* Hf3ZrSe8 (C2/m, No. 12), two-dimensional crystal, 2 layers: PBE+D3(BJ) electron affinity (EA) 5.10 eV
* ThSiO4, slab model of the (110) surface, about 13 Å thick, with S for the outermost O: GGA-PBEsol electron affinity (EA) 3.87 eV
* (11-20) Na2PtC2 surface (P-3m1, No. 164), 9.1 Å film: GGA-PBE electron affinity (EA) 3.27 eV
* Sn2ZrPtS8, two-dimensional crystal: SCAN electron affinity (EA) 5.36 eV
* Hf2Zr3S10, two-dimensional crystal: GGA-PBE electron affinity (EA) 5.24 eV
* Al2TeSe, sheet: r²SCAN electron affinity (EA) 3.66 eV
* PtSeTe (P3m1, No. 156), two-dimensional crystal, 1 layer: optB88-vdW (remark: doubtful) electron affinity (EA) 4.78 eV
* (100) ScNbO4 surface (Pmn21, No. 31), 8.5 Å film: GGA-PBE electron affinity (EA) 3.21 eV
* BN (Fmm2, No. 42), two-dimensional crystal, 1 layer: HSE06@PBE electron affinity (EA) 0.99 eV [measured: BN (cubic, F-43m): electron affinity = -0.3 eV]
* (110) ScAlN2 surface (P4/mmm, No. 123), 17.2 Å film: PBE0 electron affinity (EA) 1.61 eV
* Li2AgAlN2 (Pmn21), (100) surface, 9.7 Å film: HSE06@PBE (remark: doubtful: the cells may differ in a second way, such as a distortion that only some of them made, so their differences needn't come from the stated change) electron affinity (EA) 1.75 eV
* Tl2O (R-3m, No. 166), two-dimensional crystal, 2 layers: LDA electron affinity (EA) 4.30 eV
* (010) In2GaAl2P5 surface (Cm, No. 8), 4.0 Å film: GGA-PBEsol electron affinity (EA) 3.63 eV
* (110) sphalerite-type ZnTe surface, 6.4 Å film: HSE electron affinity (EA) 3.51 eV [measured: ZnTe (F-43m): electron affinity = 3.5 eV (approximate value)]
* InSe (R3m, No. 160), two-dimensional crystal, 3 layers: LDA electron affinity (EA) 4.86 eV [measured: InSe (layered, R3m): electron affinity = 4.45 eV (few layers)]
* (10-10) wurtzite GaAs surface, 6.9 Å film: GGA-PBE electron affinity (EA) 3.69 eV [measured: GaAs (F-43m): electron affinity = 4.07 eV (300 K)]
* W2MoS5Se, neutral sulfur vacancy (site 3 of 5) in a sheet, 27-atom cell: revPBE (remark: doubtful) electron affinity (EA) 4.65 eV
* Sn2Ge2S5Se3, two-dimensional crystal: GGA-PBEsol (remark: doubtful) electron affinity (EA) 5.51 eV
* Bi2Te3 (R-3m, No. 166), two-dimensional crystal, 2 layers: PBEsol+D3 electron affinity (EA) 4.51 eV [measured: Bi2Te3 (R-3m): electron affinity = 5.2 eV]
* Al2PAs (R3m), (11-20) surface, 7.9 Å film: PBE0@PBE electron affinity (EA) 3.79 eV
* (010) Ga2AlAs3 surface (Imm2, No. 44), 18.3 Å film: GGA-PBE electron affinity (EA) 4.11 eV
* Bi2O2Se (I4/mmm), (101) surface, 11.1 Å film: HSE06@PBE electron affinity (EA) 2.99 eV
* CdCl2 (R-3m, No. 166), two-dimensional crystal, 3 layers: HSE06@PBE electron affinity (EA) 3.90 eV
* (010) ZrSi3O8 surface (Cmmm, No. 65), 9.5 Å film: GGA-PBE electron affinity (EA) 4.31 eV